{"compound": "Ga3CuNiPdY3", "space_group": "P-6", "method": "TM", "electronic density of states near the Fermi level (within about 0.2 eV) [states/eV per atom]": 0.720}
{"compound": "BaPbCoGe2", "space_group": "I4mm", "method": "SevenNet-l3i5 (machine-learned potential)", "lowest zone-center optical phonon frequency (negative if imaginary) [cm-1]": 55.61}
{"compound": "CoCeSb2", "space_group": "P4/nmm", "system": "-0.8% (110) biaxial strain", "method": "PET-OMat-S (machine-learned potential)", "volume per atom [Å³/atom]": 22.5}
{"compound": "Ni4InSn2Sb", "space_group": "Pmm2", "method": "PBEsol+DMFT", "maximum PM-phase persistent d-shell moment [μB]": 0.053, "largest instantaneous d-electron local moment [μB]": 0.963, "QP mass enhancement": 1.228}
{"compound": "InMoO2", "space_group": "R-3m", "method": "rSCAN", "electronic density of states near the Fermi level (within about 0.2 eV) [states/eV per atom]": 0.441, "⟨vF⟩ [10⁵ m/s]": 5.875}
{"compound": "tellurium dioxide (TeO2)", "space_group": "Ima2", "system": "shear strain of +4.5% between the [001] and [100] directions", "method": "DFT-LDA", "calculated E_gap [eV]": 2.76, "measured": "unstrained TeO2 (P41212): optical gap 3.5 eV"}
{"compound": "SnZrMg2N4", "space_group": "P2/m", "method": "SevenNet-0 (machine-learned potential)", "formation enthalpy [eV atom⁻¹]": -0.81}
{"compound": "lead zirconate (PbZrO3)", "space_group": "Amm2", "method": "QSGW", "calculated minimum direct energy gap [eV]": 4.692}
{"compound": "Ca2ZrPt7P3", "space_group": "I-4m2", "method": "r2SCAN+SOC", "formation enthalpy [eV atom⁻¹]": -1.09}
{"compound": "Au5Ti3", "space_group": "P4/mmm", "method": "PET-OMat-S (machine-learned potential)", "formation enthalpy [eV atom⁻¹]": -0.43}
{"compound": "hcp Co", "space_group": "P63/mmc", "system": "-0.8% uniaxial strain along [1-100]", "method": "MEAM (force field)", "volume per atom [Å³/atom]": 11.0, "measured": "unstrained Co (P63/mmc): volume 11.07 Å³/atom (diffraction)"}
{"compound": "Pb2CaTe3", "space_group": "Immm", "system": "-0.5% [010] uniaxial strain", "method": "DFT (PBEsol)", "volume per atom [Å³/atom]": 32.6}
{"compound": "Rh2BaSb2", "space_group": "I4/mmm", "system": "at the lattice parameters of BaRh2As2", "method": "r2SCAN+rVV10", "electronic density of states near the Fermi level (within about 0.2 eV) [states/eV per atom]": 0.461}
{"compound": "InHF2", "space_group": "P6_3/mmc", "method": "r2SCAN meta-GGA", "calculated E_gap [eV]": 2.22}
{"compound": "C28H18N6", "space_group": "P-1", "system": "P = 1.5 GPa", "method": "rVV10", "volume per atom [Å³/atom]": 9.0, "measured": "C28H18N6 (P-1) at ambient pressure: volume 10.11 Å³/atom (273 K, diffraction)"}
{"compound": "VNiLa2O6", "space_group": "R-3", "system": "P = 1.5 GPa", "method": "DFT-LDA", "net spin moment [μ_B/atom]": 0.10}
{"compound": "Zn3Al3Si2TaO14", "space_group": "P321", "method": "WC", "remark": "doubtful: it includes the strain energy of another functional's geometry", "formation enthalpy [eV atom⁻¹]": -2.41}
{"compound": "Ni7Mg", "space_group": "Fm-3m", "system": "-0.5% biaxial strain in the (001) plane", "method": "r2SCAN meta-GGA", "electronic density of states near the Fermi level (within about 0.2 eV) [states/eV per atom]": 0.966, "spin polarisation near the Fermi level [%]": -66.66, "largest on-site spin moment [μB]": 0.751}
{"compound": "AuCuLaGe2", "space_group": "I-4m2", "method": "PBEsol+D3(BJ)", "electronic density of states near the Fermi level (within about 0.2 eV) [states/eV per atom]": 0.253}
{"compound": "TiCaCl6", "space_group": "R-3m", "method": "WC", "remark": "doubtful: it relaxed to a cell whose proportions differ from the given one's by over 8%", "lowest zone-center optical phonon frequency (negative if imaginary) [cm-1]": -29.20}
{"compound": "Pd6Se", "space_group": "R-3m", "system": "+2% uniaxial strain along [1-100], other dimensions held", "method": "r2SCAN meta-GGA", "remark": "doubtful: the average over energy may be far from the value at the Fermi level itself, and can even change the other way", "electronic density of states near the Fermi level (within about 0.2 eV) [states/eV per atom]": 0.805}
{"compound": "PdY", "space_group": "Cmcm", "method": "r2SCAN meta-GGA", "volume per atom [Å³/atom]": 22.3}
{"compound": "C52H46O4", "space_group": "P-1", "system": "P = 4 GPa", "method": "PET-MAD-S 1.6+D3(BJ) (machine-learned potential)", "lowest zone-center optical phonon frequency (negative if imaginary) [cm-1]": 40.71}
{"compound": "gallium(III) selenide (Ga2Se3)", "space_group": "P6_1", "method": "r2SCAN meta-GGA", "electron band mass [m0]": 0.18}
{"compound": "C5H10N2O5", "space_group": "C2/c", "system": "P = 0.5 GPa", "method": "HSE06+D3(BJ)", "calculated E_gap [eV]": 6.37}
{"compound": "SrAu4Sb4", "space_group": "I4/m", "system": "on the lattice of SrAu4Bi4", "method": "DFT (PBEsol)", "electronic density of states near the Fermi level (within about 0.2 eV) [states/eV per atom]": 0.345}
{"compound": "C2CdN2", "space_group": "P4_2/mnm", "method": "RS-DDH", "calculated E_gap [eV]": 7.45}
{"compound": "InMoTiC", "space_group": "P6_3mc", "method": "SevenNet-0 (machine-learned potential)", "Voigt–Reuss–Hill shear modulus [GPa]": 59.68, "aggregate Young's modulus Y (VRH) [GPa]": 158.9, "second-order elastic constant C11 [GPa]": 239.8, "second-order elastic constant C12 [GPa]": 114.2, "second-order elastic constant C13 [GPa]": 115.7, "second-order elastic constant C33 [GPa]": 241.1}
{"compound": "C24H12", "space_group": "P21/c", "method": "HSE06+D3", "volume per atom [Å³/atom]": 9.7, "measured": "volume 9.85 Å³/atom (diffraction)"}
{"compound": "ZnIrCrTi", "space_group": "F-43m", "method": "WC", "net spin moment [μ_B/atom]": 0.73}
{"compound": "GdCo2Ge2", "space_group": "I4/mmm", "method": "rev-vdW-DF2+U+SOC", "remark": "not the ground state", "electronic density of states near the Fermi level (within about 0.2 eV) [states/eV per atom]": 0.681, "largest on-site spin moment [μB]": 6.866, "largest single-atom μ_orb (magnitude) [μB]": 0.001}
{"compound": "ordered Sr0.75Ca0.25MgO2", "space_group": "Pm", "method": "DFT (PBEsol)", "electron band mass [m0]": 0.36}